α-PbO2-type tin dioxide [#60] by vdW-DF -> v$_t$ (polycrystal) 3.232 km s⁻¹, elastic Debye temperature θ$_D$ 455.7 K [measured: SnO2 (P42/mnm): transverse speed of sound 3.81 km/s, Debye temperature 570 K]
CuNiZn$_2$ [#47] by DFT-PBE -> v$_t$ (polycrystal) 2.228 km s⁻¹, elastic Debye temperature θ$_D$ 321.2 K
NbSi [#65] by DFT (r2SCAN) -> v$_t$ (polycrystal) 3.644 km s⁻¹, elastic Debye temperature θ$_D$ 483.5 K
Al$_2$Co [#164], ferromagnetic by DFT (LDA) -> v$_t$ (polycrystal) 3.616 km s⁻¹, elastic Debye temperature θ$_D$ 510.6 K
BaSrF4 [Imma] by SevenNet-0+D3(BJ) (machine-learned potential) -> v$_t$ (polycrystal) 2.348 km s⁻¹, elastic Debye temperature θ$_D$ 295.9 K
ordered Sn$_{0.5}$Si$_{0.5}$ [#4] by DFT (r2SCAN) -> v$_t$ (polycrystal) 2.873 km s⁻¹, elastic Debye temperature θ$_D$ 326.2 K
CsF$_6$RbZr [#164], P$\bar{3}$m1 site ordering, fraction of unlike pairs = 100% by PET-MAD-S 1.6 (machine-learned potential) -> v$_t$ (polycrystal) 1.778 km s⁻¹, elastic Debye temperature θ$_D$ 223.6 K
CSi7 [Amm2] by DFT-PBEsol -> v$_t$ (polycrystal) 4.982 km s⁻¹, elastic Debye temperature θ$_D$ 636.5 K
CoTi [#221] by DFT-PBEsol (remark: doubtful) -> v$_t$ (polycrystal) 2.741 km s⁻¹, elastic Debye temperature θ$_D$ 394.4 K [measured: Debye temperature 400 K (from elastic constants, quoted from Siethoff)]
wurtzite AlSb [P63mc], on the lattice of GaSb by DFT-PBE -> v$_t$ (polycrystal) 2.629 km s⁻¹, elastic Debye temperature θ$_D$ 280.3 K [measured: unstrained AlSb (F-43m): transverse speed of sound 2.84 km/s; unstrained AlSb (zincblende, F-43m): Debye temperature 292 K (300 K)]
GeHfO$_8$Si$_2$ [#6] by DFT-PBEsol -> v$_t$ (polycrystal) 2.747 km s⁻¹, elastic Debye temperature θ$_D$ 371.3 K
InN$_6$Sc$_5$ [#10] by DFT-PBE -> v$_t$ (polycrystal) 5.199 km s⁻¹, elastic Debye temperature θ$_D$ 753.1 K
GaIn$_2$P$_3$ [#44] by DFT (LDA) -> v$_t$ (polycrystal) 2.891 km s⁻¹, elastic Debye temperature θ$_D$ 337.3 K
aluminum [#225] by DFT (r2SCAN) -> v$_t$ (polycrystal) 4.001 km s⁻¹, elastic Debye temperature θ$_D$ 528.2 K [measured: transverse speed of sound 3.04 km/s (298 K), Debye temperature 375 K]
HfZrN2 [P3m1] by PET-MAD-S 1.6 (machine-learned potential) -> v$_t$ (polycrystal) 4.059 km s⁻¹, elastic Debye temperature θ$_D$ 586.0 K
AsNbO$_4$ [#65] by DFT-PBEsol -> v$_t$ (polycrystal) 3.842 km s⁻¹, elastic Debye temperature θ$_D$ 559.6 K
TiVC2 [Imma] by GFN1-xTB (tight binding) -> v$_t$ (polycrystal) 4.719 km s⁻¹, elastic Debye temperature θ$_D$ 751.2 K
MoN$_4$TiV$_2$ [#164], P$\bar{3}$m1 site ordering, fraction of unlike pairs = 9% by SevenNet-l3i5 (machine-learned potential) -> v$_t$ (polycrystal) 3.236 km s⁻¹, elastic Debye temperature θ$_D$ 512.3 K
N$_3$Ti$_2$Zr [#63] by PET-OMat-S (machine-learned potential) -> v$_t$ (polycrystal) 4.743 km s⁻¹, elastic Debye temperature θ$_D$ 715.9 K
ordered Sn$_{0.5}$Ge$_{0.5}$ [#186] by PET-OMAD-S (machine-learned potential) -> v$_t$ (polycrystal) 2.088 km s⁻¹, elastic Debye temperature θ$_D$ 226.8 K
ordered Ta$_{0.5}$Nb$_{0.5}$ [#65] by DFT-PBE -> v$_t$ (polycrystal) 2.041 km s⁻¹, elastic Debye temperature θ$_D$ 260.3 K [measured: Ta0.5Nb0.5 (alloy, Im-3m): Debye temperature 260 K (calorimetric, low-temperature specific heat)]
L12 titanium trialuminide by DFT (r2SCAN) -> v$_t$ (polycrystal) 4.781 km s⁻¹, elastic Debye temperature θ$_D$ 632.2 K [measured: TiAl3 (I4/mmm): Debye temperature 681 K (single crystal, 295 K, from elastic constants, ultrasonic velocities)]
ordered GaP$_{0.5}$As$_{0.5}$ [#115] by DFT-PBEsol -> v$_t$ (polycrystal) 3.172 km s⁻¹, elastic Debye temperature θ$_D$ 377.7 K
SnSi7 [I-42m] by DFT (LDA) -> v$_t$ (polycrystal) 4.240 km s⁻¹, elastic Debye temperature θ$_D$ 503.9 K